Q: What does r²SCAN+rVV10 give for MnO(SeO3) (P21/m)?
A: The cell volume per atom is 11.7 Å³/atom.
Measurements on MnO(SeO3) (Pnma) find a volume of 13.39 Å³/atom (diffraction).

Task: estimate the GGA-PBE result for Ba1 Sn1(010) surface (Cmcm).
Answer: surface formation energy 0.25 J m⁻²

Task: estimate the GGA-PBE result for Cr8 Ni1 Zn1 (P4mm) (ISPIN = 1).
Answer: modulus of elasticity in shear 89 GPa and Young's modulus 235 GPa

Q: What does HSEsol give for I4 Ra1 Sr1 (P2₁/m)?
A: The calculated smallest direct band-gap energy Eg,dir is 4.20 eV, the density is 5.55 g/cm3 and the energy above the convex hull of competing phases is 19 meV/atom.

Task: estimate the r²SCAN result for W2RuRhB2 (Amm2).
Answer: density 14.18 g/cm3, energy above the convex hull of competing phases 124 meV/atom, atomisation energy per atom 6.87 eV/atom and electronic density of states at the Fermi level N(EF) 0.52 per eV per atom

Q: What does r²SCAN give for Co2 Hf3 Ni2 Si4 (Imm2)?
A: The formation energy is -0.81 eV/atom.

Q: What does vdW-DF3-opt2 give for FeOCl-type zirconium nitride iodide?
A: The magnetic moment per atom is 0.00 Bohr magnetons per atom.

Q: What does r²SCAN+U give for barium cobaltite (BaCoO₃) (Pbcm)?
A: The cell volume per atom is 15.3 Å³/atom.
Experiment gives BaCoO3 (P-6m2) a volume of 13.11 Å³/atom (diffraction).

Task: estimate the r²SCAN+rVV10 result for Ag1 Hg1 I3 (Cc).
Answer: magnetic moment per atom 0.00 Bohr magnetons per atom

Q: What does HSE give for BaSrTc2O6 (P4/mmm)?
A: The calculated smallest direct band-gap energy Eg,dir is 2.87 eV and the energy above the convex hull of competing phases is 8 meV/atom.

Q: What does r²SCAN give for Na1 O6 Te1 V1 (P3)?
A: The modulus of elasticity in shear is 32 GPa and the Young's modulus is 82 GPa.

Task: estimate the r²SCAN result for Li2 O6 Os1 Ru1 (R3).
Answer: density 6.88 g/cm3, atomisation energy per atom 4.97 eV/atom and electronic density of states at the Fermi level N(EF) 0.03 per eV per atom